First-principles data

Sr₂CaSe [P4/nmm] by PBEsol -> atomic volume 39.0 Å³/atom
spinel Lu₂MgSe₄ by r²SCAN -> atomic volume 26.8 Å³/atom
NH₄CrI₃ [Cc] by r2SCAN+rVV10 -> atomic volume 20.8 Å³/atom
PtSnF₇ [C2/c] by r2SCAN+rVV10 -> atomic volume 12.0 Å³/atom
Cr₂IrO₆ [P4₂/mnm] by r²SCAN -> atomic volume 9.9 Å³/atom
Cu₂Ga₂O₅ [P-1] by r²SCAN -> atomic volume 10.3 Å³/atom
ScHfC₂N₅ [P-1] by r2SCAN+rVV10 -> atomic volume 10.3 Å³/atom
MgBeB₄C₄ [Cm] by r2SCAN+rVV10 -> atomic volume 8.6 Å³/atom
Mn3Ni24Si5 [Pm-3m] by r²SCAN -> atomic volume 10.7 Å³/atom
Ta₂Ir₅Si [Pmm2] by r²SCAN -> atomic volume 15.3 Å³/atom
HfZrCo₄Si₂ [P2₁/m], ISPIN = 1 by r²SCAN -> atomic volume 13.2 Å³/atom
MoF₃ [Cmcm] by r2SCAN+U -> atomic volume 17.3 Å³/atom [observed: MoF3 (Pm-3m): volume 14.81 Å³/atom (diffraction)]
PmScSiO₅ [C2/c] by r²SCAN -> atomic volume 12.4 Å³/atom
BiGaO₂(CO₃) [Cmcm] by r2SCAN+rVV10 -> atomic volume 11.9 Å³/atom
SiSb₄ [P-3m1] by r2SCAN+rVV10 -> atomic volume 28.7 Å³/atom
NbFeGe [Pnma] by r²SCAN -> atomic volume 14.8 Å³/atom
Ti₂MoCr [F-43m] by r²SCAN -> atomic volume 15.1 Å³/atom
FeNi₂ [Cmmm] by r²SCAN -> atomic volume 11.0 Å³/atom
Mn3InAl5 [P4/nmm] by r²SCAN -> atomic volume 15.5 Å³/atom
La₂Cu₂O₅ [Cc] by r2SCAN+U -> atomic volume 13.3 Å³/atom [observed: La2Cu2O5 (Pbam): volume 12.44 Å³/atom (10 K, diffraction)]
CuFeO(OH)2F [P1] by r2SCAN+U+rVV10 -> atomic volume 8.5 Å³/atom
AuSbO [Pcca] by r2SCAN+rVV10 -> atomic volume 21.8 Å³/atom
K₉ZrTi₈Te₁₈ [C2] by r²SCAN -> atomic volume 30.9 Å³/atom
LiAg₂Cl₃ [P-3m1] by r²SCAN -> atomic volume 19.9 Å³/atom